compound	space group	case	observed	theory	remark	result
TiNbV₂N₄ (titanium niobium vanadium nitride)	P4/mmm, #123	under biaxial strain of -2% in the (110) plane	-	PBEsol	-	calculated band gap 0.00 eV
LaCoO₃ (lanthanum cobaltite)	Imma, #74	-	LaCoO3 (R-3c): band gap = 0.3 eV	PBEsol	-	calculated band gap 0.00 eV
Sr₂FeIr₄Ge₃ (strontium iron iridium germanide)	P4̄m2, #115	+0.75% strain applied along the [110] axis	-	PBEsol	-	net magnetic moment 0.31 μB per atom
μ-Co₆Ta₇	-	+2% strain applied along the [0001] axis	-	EAM (force field)	-	energy relative to the unstrained cell 3.375 meV/atom; uniaxial stress, positive in tension 3.652 GPa
intermetallic V₆MnCo	Cmmm, #65	at p = 7.5 GPa	-	HISS	-	volume 11.6 Å³ per atom
UCo₅Si₃ (uranium cobalt silicide)	P4/mmm, #123	-	-	PBEsol	-	formation energy -0.47 eV per atom
TiFe2B4	Immm	-	-	MACE-MPA-0 (machine-learned potential)	without LO-TO splitting	highest zone-center phonon frequency 773 cm⁻¹
ilmenite-type LiNbO3	R-3	+3.6% shear strain between [1-100] and [0001]	unstrained LiNbO3 (R3c): optical gap = 3.79 eV	HSE06	-	calculated band gap 5.59 eV
intermetallic WIr₄	I4/m, #87	lattice parameters set to WPt₄ values	-	vdW-DF-C09	-	density of states within about 0.2 eV of the Fermi level 0.886 states/eV per atom
ordered Ba₀.₂₅Ca₀.₇₅Te	Cmmm, #65	-	-	MACE-MPA-0 (machine-learned potential)	-	shear modulus (Hill average) 22.28 GPa; Young's modulus (Hill average) 55.11 GPa; Poisson's ratio (Hill average) 0.237; longitudinal speed of sound in a polycrystal 3.811 km/s; transverse speed of sound in a polycrystal 2.238 km/s; elastic Debye temperature 224.0 K
Ba₄Ga₂GeIr₄Si	I4mm, #107	lattice parameters set to Ca₄Ir₄Ga₂SiGe values	-	PBEsol	-	density of states within about 0.4 eV of the Fermi level 0.520 states/eV per atom
Cu2FeAlO4	P312	-	-	r2SCAN	-	density 5.357 g/cm³; mean distance to the nearest neighbour 1.873 Å; lattice constant a 5.088 Å; lattice constant c 11.36 Å
intermetallic BaNiCu₂	R3m, #160	-	-	MACE-MPA-0 (machine-learned potential)	-	elastic constant C44 7.92 GPa; Poisson's ratio (Hill average) 0.317
VFe4AlSi2	R-3m	R-3m order with 50% unlike pairs	-	MACE-MPA-0 (machine-learned potential)	-	bulk modulus 261 GPa
Bi₂GeSe₄	I4̄m2, #119	-	-	PBEsol	-	formation energy -0.23 eV per atom
Bi2SbTe4	Imma	-	-	HSE06	-	calculated band gap 0.00 eV
Na₂UF₈ (sodium uranium fluoride)	I4/mmm, #139	(001)-plane biaxial strain: +3.6%, cell clamped out of plane	-	HSE06	doubtful	hole mass (harmonic mean over directions) 5.134 m_e
BrCsI₂Pb	Pmmm, #47	-	BrCsI2Pb (P21/m): volume = 48.16 Å³/atom (295 K, diffraction)	r2SCAN	-	volume 46.0 Å³ per atom
Na₃AlF₆ (sodium hexafluoroaluminate)	I4/mmm, #139	at p = 20 GPa	-	DD-PBE0	-	calculated smallest direct gap 12.25 eV
TiSnTaS₆ (titanium tin tantalum sulfide)	P3m1, #156	+1% uniaxial deformation along [112̄0], cell otherwise fixed	-	HSE06+D3(BJ)	-	density of states within about 0.2 eV of the Fermi level 0.230 states/eV per atom; energy relative to the unstrained cell 0.941 meV/atom; uniaxial stress, positive in tension 1.596 GPa
As₃Ge₂PZn₂	P1, #1	+1% strain applied along the [100] axis	-	r2SCAN	-	energy relative to the unstrained cell 0.749 meV/atom; uniaxial stress, positive in tension 1.125 GPa
intermetallic PtNi₂Al₄	R3̄m, #166	-	-	PBEsol	-	formation energy -0.49 eV per atom
Zr2VS2Se4	P3m1	-	-	HSE03	-	largest spin moment on one atom 1.831 μB
intermetallic Co₅Cu₃	Pmm2, #25	-	-	PBEsol	-	formation energy 0.14 eV per atom